{"formula": "orthorhombic Ba2CuF6 (barium copper fluoride)", "sg": "Cmce", "xc": "r2SCAN+U+rVV10", "remark": "the magnetic order is undecided", "maximum atomic magnetic moment μ_max [Bohr magnetons]": 0.79, "magnetization [T]": 0.09, "energy change from FM to the most stable non-FM ordering [meV per magnetic atom]": 0.0}
{"formula": "rhombohedral Ca-Sc-Al compound Ca3ScAl8", "sg": "R3m", "xc": "r²SCAN", "volume per atom [A^3/atom]": 20.3}
{"formula": "monoclinic BaSc2F8 (barium scandium fluoride)", "sg": "C2", "case": "(2 0 1) surface plane", "xc": "r²SCAN", "surface formation energy [J/m^2]": 0.47}
{"formula": "Fe3Co4Al", "sg": "P4/mmm", "xc": "the RPA on formation and cohesion (on r2SCAN's orbitals)", "RPA cohesive energy [eV/atom]": 4.26}
{"formula": "6R-CaGe2", "xc": "the RPA on formation and cohesion (on r2SCAN's orbitals)", "RPA cohesive energy [eV/atom]": 3.57, "E_f (RPA) [eV/atom]": -0.473}
{"formula": "tetragonal Fe5Al4Si (iron aluminum silicide)", "sg": "P4/mmm", "xc": "revTPSS", "remark": "the magnetic order is undecided", "maximum atomic magnetic moment μ_max [Bohr magnetons]": 0.72, "magnetization [T]": 0.25, "magnitude of the spin polarization at the Fermi level [%]": 71, "energy change from FM to the most stable non-FM ordering [meV per magnetic atom]": 3}
{"formula": "monoclinic CsCu2Sb2 (cesium copper antimonide)", "sg": "C2/m", "case": "no spin", "xc": "r²SCAN", "volume per atom [A^3/atom]": 28.4}
{"formula": "CaAl4Si2O10(OH)2", "sg": "Cc", "xc": "r²SCAN", "modulus of elasticity in shear [GPa]": 64, "Young modulus [GPa]": 160}
{"formula": "tetragonal Re-Mn-Ir compound ReMnIr6", "sg": "P4/mmm", "xc": "r²SCAN", "maximum atomic magnetic moment μ_max [Bohr magnetons]": 3.68, "magnetization [T]": 0.00, "magnitude of the spin polarization at the Fermi level [%]": 0.00, "energy change from FM to the most stable non-FM ordering [meV per magnetic atom]": -27}
{"formula": "tetragonal BaCu2O2 (barium copper oxide)", "sg": "I41/amd", "xc": "r2SCANh", "volume per atom [A^3/atom]": 16.4, "observed": "volume = 16.48 Å³/atom (diffraction)"}
{"formula": "tetragonal Ti5In2Sb (titanium indium antimonide)", "sg": "I4/mmm", "xc": "r2SCAN+rVV10", "net spin moment [μ_B/atom]": 0.00}
{"formula": "Cu3MoSe4", "sg": "P-43m", "xc": "r²SCAN", "volume per atom [A^3/atom]": 22.4}
{"formula": "delta-NTi", "xc": "r2SCAN+DMFT at 600 K, paramagnetic", "m*/m_band (DMFT)": 1.19, "DMFT instantaneous local magnetic moment [Bohr magnetons]": 1.415, "Eg (DMFT, paramagnetic) [eV]": 0.0, "observed": "band gap = 0 eV (rock-salt (B1), a metal, no gap)"}
{"formula": "MgTi2Ir3", "sg": "P4/mmm", "xc": "r²SCAN", "ρ [g/cm³]": 12.87, "E_hull (compound itself excluded from the hull) [meV atom⁻¹]": 35, "E_coh per atom [eV/atom]": 6.27, "electronic DOS g(EF) [per eV per atom]": 0.51}
{"formula": "AgVCl5", "sg": "P-1", "xc": "r²SCAN", "ρ [g/cm³]": 3.32, "E_hull (compound itself excluded from the hull) [meV atom⁻¹]": 11, "E_coh per atom [eV/atom]": 3.19}
{"formula": "monoclinic Mn4O9P2(0 1 0) slab", "sg": "P21/c", "xc": "r2SCAN+U", "surface formation energy [J/m^2]": 0.68}